HfGeO4 [P-4m2] was studied in r²SCAN, where its E_f equals -2.52 eV atom⁻¹.

Within GGA-PBEsol, KInOSe [Pmm2] (+2.4% uniaxial strain along [100], other dimensions held) is found to have a near-Fermi-level density of states (DOS, window half-width ≈ 0.2 eV) of 0.133 states/eV per atom, a strain energy per atom of 3.672 meV per atom and a uniaxial stress σ (positive in tension) of 2.060 GPa.

Within GGA-PBE, copper lead oxide (Cu2PbO2) [C2/c] is found to have an electron band mass of 0.43 m_e.

Within GGA-PBEsol, the Ag-Cu-Al compound Ag2Cu2Al [R3m] (+2.4% uniaxial strain along [0001]) (remark: doubtful) is found to have a uniaxial stress σ (positive in tension) of 3.480 GPa.

the Fe-Pt-Ni compound Fe2Pt3Ni3 [P4mm] was studied in EAM (force field), where its elastic stiffness coefficient c44 equals 97.17 GPa, its ν_VRH equals 0.370, its vL (polycrystal) equals 4.164 km s⁻¹, its transverse sound velocity vt of the polycrystalline aggregate equals 1.890 km s⁻¹ and its θD^el equals 275.5 K.

Within HSEsol, SnSSe [P3m1] (P3m1 order with 40% unlike pairs) is found to have a calculated bandgap energy of 1.46 eV. When SnSSe (alloy, P-3m1) is measured, the band gap is 1.59 eV (nanostructure, diffuse reflectance).

SnSi3CGe3 [Cm] (-0.75% biaxial strain in the (010) plane) was studied in GFN1-xTB (tight binding), where its volume equals 20.1 Å^3/atom.

Cu2CoSiS4 [I-42m] (+0.8% biaxial strain in the (001) plane) was studied in optB88-vdW, where its calculated bandgap energy equals 0.00 eV.

Within MACE-MPA-0 (machine-learned potential), Hf2GeSiO8 [C2] is found to have a volume of 21.9 Å^3/atom.

hafnium zirconium oxide (HfZrO4) [R-3m] (at 4 GPa) was studied in PET-OMat-S (machine-learned potential), where its volume equals 10.8 Å^3/atom.

face-centered cubic Pd was studied in AM05, where its near-Fermi-level density of states (DOS, window half-width ≈ 0.2 eV) equals 2.141 states/eV per atom and its mean carrier speed at the Fermi energy equals 2.965 10⁵ m/s.

Fe [I4/mmm] (+0.8% biaxial strain in the (001) plane) was studied in r²SCAN, where its net magnetic moment μ equals 0.00 μB/atom. Experiment gives Fe (bct, I4/mmm) a saturation moment per atom of 2.2 μB (40 K, 0.8 nm film on MgO(001), Au capped, polarised neutron reflection).

Within PET-MAD-S 1.6+D3(BJ) (machine-learned potential), W4S7Se [Pm] (-1% uniaxial strain along [010]) is found to have a volume of 18.2 Å^3/atom.

aluminum vanadium nitride (Al3V3N8) [P-6] (+1.6% uniaxial strain along [1-100]) was studied in GGA-PBEsol, where its c equals 3.107 Å, its density equals 3.295 g/cm³, its avg. NN distance rNN equals 1.778 Å, its shortest N nearest-neighbour distance equals 1.729 Å, its largest N–ligand distance in the first coordination shell equals 1.936 Å and its average lateral strain equals -0.616 %.

InSb [P4/nmm] was studied in vdW-DF-cx (remark: doubtful), where its near-Fermi-level density of states (DOS, window half-width ≈ 0.2 eV) equals 0.333 states/eV per atom and its mean carrier speed at the Fermi energy equals 6.282 10⁵ m/s.

hafnium tantalum silicide (HfTaSi2) [R-3m] was studied in GGA-PBE, where its near-Fermi-level density of states (DOS, window half-width ≈ 0.2 eV) equals 0.542 states/eV per atom and its mean carrier speed at the Fermi energy equals 4.632 10⁵ m/s.

LiCo2O4 [P2/m] (+1.5% uniaxial strain along [010]) was studied in GGA-PBE, where its largest local magnetic moment (spin contribution) equals 0.345 μB and its uniaxial stress σ (positive in tension) equals 3.595 GPa.

Within GGA-PBEsol, CuPt-ordered In2PAs (-1.5% biaxial strain in the (10-10) plane) is found to have a strain energy per atom of 4.260 meV per atom and an average in-plane stress (tensile positive) of -1.724 GPa.

Within MACE-MPA-0 (machine-learned potential), yttrium cobalt silicide (YCo2Si2) [I4/mmm] is found to have a volume of 14.8 Å^3/atom.

MgCd2Zn3Se6 [P31m] (-1.2% uniaxial strain along [1-100]) was studied in DFT-LDA, where its c equals 6.745 Å, its density equals 5.337 g/cm³, its avg. NN distance rNN equals 2.451 Å, its shortest Cd nearest-neighbour distance equals 2.565 Å, its largest Cd–ligand distance in the first coordination shell equals 2.594 Å and its average lateral strain equals 0.385 %.

Within GGA-PBE, chromium nitride (CrN) [I4/mmm] (-1.2% biaxial strain in the (001) plane) is found to have a calculated bandgap energy of 0.00 eV.

Within PBE0, HfSnS4 [P-3m1] (+2.4% biaxial strain in the (0001) plane) is found to have a calculated Eg (direct) of 3.220 eV.

Within GGA-PBE, Ag [Fm-3m] (-1% uniaxial strain along [001]) is found to have a density of 10.08 g/cm³, an avg. NN distance rNN of 2.922 Å, a shortest Ag nearest-neighbour distance of 2.922 Å, a largest Ag–ligand distance in the first coordination shell of 2.943 Å and an average lateral strain of 0.434 %. As measured, unstrained Ag (Fm-3m) has a density of 10.5 g/cm³ (bulk).

zirconium titanium nickel silicide (Zr2TiNiSi4) [Pm] was studied in GGA-PBEsol, where its volume equals 15.6 Å^3/atom.

rubidium platinum sulfide (Rb2PtS2) [Immm] (+3% biaxial strain in the (001) plane) was studied in GGA-PBE, where its strain energy per atom equals 13.20 meV per atom and its average in-plane stress (tensile positive) equals 2.560 GPa.

Within DFT-LDA, SnSi7 [P-43m] (on the lattice of GeSi7) is found to have a shear modulus (VRH average) of 58.02 GPa, an E_Hill of 148.2 GPa, an elastic stiffness coefficient c11 of 168.8 GPa, an elastic stiffness coefficient c12 of 81.77 GPa and an elastic stiffness coefficient c44 of 70.33 GPa.

SbGaSeTe2 [R3m] was studied in PBE+D3(BJ), where its near-Fermi-level density of states (DOS, window half-width ≈ 0.2 eV) equals 0.183 states/eV per atom.

Mg3Zn3S5Se [P3m1] was studied in GGA-PBEsol (remark: doubtful: the gap is so narrow that the bands may be inverted), where its directionally averaged hole effective mass (harmonic mean) equals 0.479 m_e.

Within GGA-PBEsol, Hf2Ti3N5 [Immm] (+3% biaxial strain in the (010) plane) is found to have a largest Hf–ligand distance in the first coordination shell of 2.298 Å and a relative change in the (010) interplanar spacing of -1.008 %.

Within PBE+D3(BJ), TaNbO2S2 [Cm] (+2.4% biaxial strain in the (100) plane, other dimensions held) is found to have an avg. NN distance rNN of 2.206 Å, a shortest Ta nearest-neighbour distance of 2.047 Å and a largest Ta–ligand distance in the first coordination shell of 2.147 Å.

Within MACE-MPA-0+D3(BJ) (machine-learned potential), indium gallium selenide (In3GaSe4) [P3m1] is found to have a bulk elastic modulus of 31 GPa.

Within SevenNet-0 (machine-learned potential), lithium bismuth niobium oxide (Li2BiNbO6) [R3] (remark: without LO-TO splitting) is found to have a highest phonon wavenumber at q = 0 (without LO–TO splitting) of 708 cm-1.